Calculated properties

PBEsol run on SrAg2S2 (I4/mmm) finished: enthalpy of formation = -0.84 eV atom⁻¹
HISS+SOC run on O₄ScV (No. 63) finished: calculated energy gap = 5.38 eV [experimental value: O4ScV (I41/amd): optical gap 3.49 eV (77 K, lowest band of the luminescence excitation spectrum)]
PET-MAD-S 1.6 (machine-learned potential) run on Br₄I₂K₂Te (No. 87) finished: bulk modulus B = 12 GPa
PBEsol run on Ba₄Pd₄SeTe₃ (No. 44), biaxially strained by +3% in the (010) plane (remark: without LO-TO splitting) finished: top zone-centre optical mode = 142 cm^-1